Simulation summary

When Ca₅La₄Pd₆ (R3) is calculated with r2SCAN, the v_F is 1.98 10⁵ m/s. When YBiI6 (P-31m) is calculated with r2SCAN, the calculated density is 4.57 g/cm3, the energy above the convex hull of competing phases is 42 meV per atom and the E_coh is 2.79 eV per atom. We ran HSE06 on CaSnN₂ (R3̄m) and found that its computed E_g (direct) is 2.96 eV, its calculated density is 5.99 g/cm3 and its energy above the convex hull of competing phases is -19 meV per atom. Measurements on CaSnN2 (R-3m) find a band gap of 2.3 eV (UV-vis diffuse reflectance). We ran r2SCAN+D4 on HfS₃ (hafnium trisulfide) (P2₁/m) and found that its calculated density is 5.52 g/cm3 and its energy above the convex hull of competing phases is -32 meV per atom. In the lab, it shows a density of 5.7 g/cm³. When Li₃CoF₅ (P3) is calculated with r2SCAN+U, the calculated density is 3.42 g/cm3 and the energy above the convex hull of competing phases is 26 meV per atom. We ran rev-vdW-DF2 on NbMoTe4 (Cm) and found that its calculated density is 7.53 g/cm3, its energy above the convex hull of competing phases is 16 meV per atom and its total DOS at the Fermi energy is 0.60 per eV per atom. We ran r2SCAN on SrMnSbF (P4/nmm) and found that its maximum atomic magnetic moment μ_max is 4.12 μ_B, its saturation magnetisation μ_0M_s is 0.00 T and its ferromagnetic stabilization energy relative to the lowest competing magnetic order is -347 meV per magnetic atom. We ran r2SCAN+rVV10 on BiSBr (bismuth sulfide bromide) (C2/m) and found that its net spin moment is 0.00 μB/atom. We ran the Bethe-Salpeter equation (on r2SCAN's bands) on RbK₂Tl₂Cl₅ (Immm) and found that its total oscillator strength of the lowest bright exciton is 1.24 per nm³, its singlet–triplet energy gap ΔE_ST is 351.5 meV, its oscillator strength of the first bright exciton along its strongest polarization direction is 3.7 per nm³, its Bethe-Salpeter binding energy E_b of the first singlet exciton is 0.788 eV and its energy of the first bright exciton relative to the lowest singlet exciton is 0.000 meV. When InS (indium monosulfide) (P4₂/m) (element: In) is calculated with PBEsol, harmonic, the single-axis r.m.s. vibration amplitude of indium at 298 K calculated with the PBEsol functional is 0.137 Å. We ran r2SCAN on ordered Rb₁.₂₅Na₁.₇₅LuF₆ (P2) and found that its ΔE_f is -3.53 eV per atom. When diaspore (aluminium oxyhydroxide) (Pnma) is calculated with HSE06, the computed E_g is 7.64 eV. When CaCo₂O₄ (P2/m) (temperature: 300) is calculated with Boltzmann equation in PET-OMAD, on a structure that the potential relaxed and DFT didn't, the orientationally averaged κ_ph at T = 300 K from the BTE with MLIP force constants is 21.33 W/(m K), the lattice contribution to the thermal conductivity at 300 K, maximum over all directions (Boltzmann transport, machine-learnt potential) is 31.37 W/(m K), the lowest directional lattice thermal conductivity at 300 K from the Boltzmann transport equation with a machine-learning interatomic potential is 9.27 W/(m K), the lattice thermal conductivity anisotropy ratio κ_max/κ_min at 300 K (BTE, machine-learned potential) is 3.38, the isotropic average of κ_l at 300 K in the absence of isotopic disorder (MLFF-based Boltzmann transport calculation) is 21.55 W/(m K) and the mean relative phonon linewidth at 300 K (BTE, machine-learning potential) is 0.9 %. When Mg2Ga2N (P-3m1) (wavelength: 376, thickness: 10) is calculated with r2SCAN+rVV10, from the optical spectrum, the intraband plasma frequency is 6.20 eV. We ran r2SCAN on HoIn₃ (Pm3̄m) and found that its calculated density is 8.73 g/cm3, its energy above the convex hull of competing phases is -81 meV per atom and its total DOS at the Fermi energy is 0.47 per eV per atom. We ran r2SCAN+rVV10 on Na₂AgNbSe₄ (C2) and found that its V/N is 23.7 Å3/atom. We ran a calculation of effective masses (r2SCAN on HSE06+D3's structure, without spin-orbit coupling) on HfSe₃ (hafnium triselenide) (P2₁/m) and found that its ⟨m_h*⟩ is 0.53 mₑ, its DOS effective mass of electrons m_de is 1.57 mₑ, its electron effective mass in the lightest direction is 0.11 mₑ, its largest principal value of the conduction-band effective mass tensor is 6.59 mₑ, its splitting between the lowest and next conduction bands at the conduction band minimum is 0.42 eV and its density of states effective mass of holes m_dh is 1.35 mₑ. In the lab, it shows a hole mass of 1.17 m_e (along a, nano-ARPES). When V₂O₅ (vanadium(V) oxide) (Pmmn) is calculated with PBE0, the ΔE_f is -2.38 eV per atom. When V2O5 (Pmmn) is measured, the formation enthalpy is -1552 kJ/mol (298 K). When Hf₂Ti₃Ta (P6̄m2) is calculated with r2SCAN, the ΔE_f is 0.04 eV per atom. When HgCl·H₂O (C2) is calculated with r2SCAN+D4, the V/N is 16.6 Å3/atom. We ran PBE0 on alpha-quartz silicon dioxide (P3₂21) and found that its ΔE_f is -2.93 eV per atom. Measurements on it find a formation enthalpy of -910.94 kJ/mol, or -3.1471 eV/atom (alpha, 298 K). We ran r2SCAN+rVV10 on Bi₄O₇ (P2₁) and found that its V/N is 15.2 Å3/atom. Experiment gives Bi4O7 (P-1) a volume of 15.47 Å³/atom (diffraction). When KCuThSe₃ (Cmcm) is calculated with r2SCAN, the calculated density is 5.66 g/cm3, the energy above the convex hull of competing phases is -57 meV per atom and the E_coh is 4.59 eV per atom. We ran HSE06 on AgBiS₂ (silver bismuth disulfide) (R3̄m) and found that its computed E_g (direct) is 1.84 eV. When LaVTcB₆ (Imm2) is calculated with PBEsol, quasi-harmonic to first order, the orientationally averaged linear TEC α at T = 300 K (GGA-PBEsol) is 6.0 ppm/°C, the mean linear CTE (300–1000 K, PBEsol) is 7.8 ppm/°C and the GGA-PBEsol mean Grüneisen coefficient at 300 K is 1.47. When quadruple perovskite CaCu3Mn4O12 (Im-3) is calculated with r2SCAN+U, the maximum atomic magnetic moment μ_max is 2.58 μ_B, the saturation magnetisation μ_0M_s is 0.56 T and the ferromagnetic stabilization energy relative to the lowest competing magnetic order is -66 meV per magnetic atom. When Sr₂ScVO₆ (R32) is calculated with r2SCAN, the V/N is 12.3 Å3/atom. When NbMoSe₄ (Pm) is calculated with rev-vdW-DF2, the net spin moment is 0.00 μB/atom. When La(N₃)₃ (lanthanum azide) (P1̄) is calculated with r2SCAN, the ΔE_f is -0.05 eV per atom. We ran HSE06 on WSeS (tungsten sulfoselenide) (P6̄m2) and found that its computed E_g is 1.26 eV. In experiments on WSeS (P3m1), the optical gap is 1.9 eV (film, 1 layer, 0 K, photoluminescence). We ran r2SCAN+rVV10 on Li₄ZnSi₂ (R3̄m) and found that its calculated density is 2.24 g/cm3, its energy above the convex hull of competing phases is 19 meV per atom, its E_coh is 2.81 eV per atom and its total DOS at the Fermi energy is 0.10 per eV per atom. We ran self-consistent phonons (a learned potential corrected by r2SCAN+rVV10, on DFT's structure as the potential relaxed it when warm) on K₂PtTe₂ (Immm) (temperature: 300) and found that its static ω_min in the supercell (SCPH, r2SCAN-corrected ML potential, T = 300 K) is 11 cm-1, its SCPH static frequency of the lowest cell-doubling phonon at 300 K with an r2SCAN-corrected MLIP is 16 cm-1, its static SCPH frequency of the lowest zone-center optical mode at 300 K using an r2SCAN-corrected MLIP is 47 cm-1, its lattice anharmonicity σ at 300 K calculated by SCPH with an r2SCAN+rVV10-corrected machine-learning force field is 0.22, its SCPH atomic volume at 300 K using an r2SCAN-corrected potential is 32.38 Å3/atom and its vibrational contribution to the free energy at 300 K by SCPH with an interatomic potential corrected to the r2SCAN level is -59.0 meV per atom.